DFT results

HSE06 run on Rb₂PoI₆ (No. 225) finished: theoretical band gap = 2.12 eV
r2SCAN+rVV10, with polar phonons by Feynman's polaron run on portlandite hydrated lime finished: mass of the electrons' large polaron = 0.848 mₑ, mass of the holes' large polaron = 10.403 mₑ
r2SCAN+U run on lithium manganese dioxide (LiMnO₂) (No. 59) finished: volume = 9.2 Å³/atom; vs measured: volume = 9.23 Å³/atom (diffraction)
HSE06 run on Sr3Br5Cl (P4/nmm) finished: theoretical least direct gap = 5.51 eV
r2SCAN run on SnPd₂Ca₅ (No. 140) finished: formation energy = -0.67 eV/atom
RPBE run on Ru₄ScB₄ (No. 142), compare: mixture finished: volume in RPBE = 11.49 Å³ per atom, formation energy in RPBE = -0.462 eV per atom
r2SCAN run on TaUO₅F (No. 2) finished: formation energy = -3.23 eV/atom
r2SCAN run on LaBaNa₃O₄ (No. 11) finished: theoretical least direct gap = 3.34 eV
r2SCAN run on rhombohedral perovskite CuLaO₃ finished: theoretical band gap = 0.45 eV
r2SCAN+rVV10 run on Mg₂SeS (No. 123) finished: volume = 18.9 Å³/atom
r2SCAN run on Rb3GdV2O8 (P-3m1) finished: volume = 17.7 Å³/atom
Our DFT code (r2SCAN) run on GaSb:Be (N_Be = 10^19 cm⁻³, T_growth = 500 °C, anion share = 0.2) finished: log10 of the holes per cm³ = 19.23, acceptor level = 0.00997 eV, supersaturation = -0.257 eV
the study of a defect (r2SCAN+rVV10, against HSE06's band edges) run on CdBrCl (No. 87), interstitial H atom finished: defect's formation energy in mid-gap, under the growth that favours it = 1.26 eV
drift-diffusion with the PBEsol/HSE06 barrier run on SiO₂(0.4 nm)/HfO₂(2 nm)/WC heterostructure whose capping and oxygen planes respectively contain 1 Sc and 3 N atoms finished: threshold voltage = 0.370 V, channel charge = 6.33 10¹²/cm²
VASP (HSE06, coarse mesh) run on −1.2%-strained Ga₃InAs₄ finished: radiative coefficient B = 1.13 10⁻¹⁰ cm³/s, log10 of the direct electron Auger coefficient Cn = -29.12 cm⁶/s, log10 of the direct hole Auger coefficient Cp = -28.82 cm⁶/s, height of the lowest X or L valley = 0.464 eV
r2SCAN+rVV10 run on Mn₂SCl₂ (No. 164) finished: net magnetic moment = 0.00 μB/atom
VASP (PBE, rigid bands) run on F/Si₂Ge₁/Br at an electron density of 6×10¹² cm⁻² finished: Stark shift of the gap = -101 meV
r2SCAN+rVV10 run on sodium yttrium chloride (Na₃YCl₆) (No. 148) finished: formation energy = -2.36 eV/atom
r2SCAN+rVV10 run on BaGdSb (I4/mmm) finished: net magnetic moment = 2.76 μB/atom
r2SCAN run on TaAlB4 (P6/mmm) finished: energy above competing phases = 46 meV/atom, states at Fermi level = 0.11 per eV per atom
r2SCAN+rVV10 run on Ca₄AsCl₅ (No. 65) finished: density = 2.52 g/cm³, cohesive energy = 4.30 eV/atom
r2SCAN run on CeN (Fm-3m) finished: formation energy = -1.70 eV/atom; vs measured: formation enthalpy = -1.763 eV/atom
PBEsol run on silver(I) selenate (Ag₂SeO₄) (No. 227) finished: theoretical band gap = 0.07 eV
r2SCAN run on NiSrSi₃ (No. 107) finished: net magnetic moment = 0.00 μB/atom
r2SCAN run on CrB-type NiZr finished: density = 7.52 g/cm³, energy above competing phases = -68 meV/atom, cohesive energy = 5.63 eV/atom, states at Fermi level = 0.49 per eV per atom; vs measured: cohesive energy = 5.88 eV per atom (B33 (CrB type))
PBE run on Ru₂BaP₂ (No. 139), (001)-oriented surface finished: surface energy = 0.67 J/m2
r2SCAN+D4 run on NbO(AsO4) (C2) finished: formation energy = -2.14 eV/atom
r2SCAN run on rock-salt thorium nitride (No. 225) finished: formation energy = -1.73 eV/atom; vs measured: formation enthalpy = -391.2 kJ/mol, or -2.027 eV/atom (298.15 K, National Bureau of Standards selected value)
band alignment in G0W0 (on r2SCAN's bands) run on TiMg₄Pb₃O₁₂ (No. 146), (112̄0)-oriented surface finished: ionisation energy by G0W0 = 8.48 eV, electron affinity by G0W0 at the most stable face = 5.53 eV
r2SCAN+rVV10 run on InBeF₅ (No. 15) finished: density-of-states mass of the electrons = 0.70 mₑ, electron mass in the lightest direction = 0.62 mₑ, electron mass in the heaviest direction = 0.77 mₑ, electrons' distance to the next band at their edge = 2.71 eV, density-of-states mass of the holes = 6.69 mₑ, hole mass in the lightest direction = 4.48 mₑ
r2SCAN+rVV10 run on KPdAs (P4/nmm), (001) surface finished: work function = 1.87 eV
HSE (33% exact exchange) defect energies in mass action run on ZnTe:Li (N_Li = 10^19 cm⁻³, T_growth = 900 °C, anion share = 1) finished: log10 of the holes per cm³ = 18.98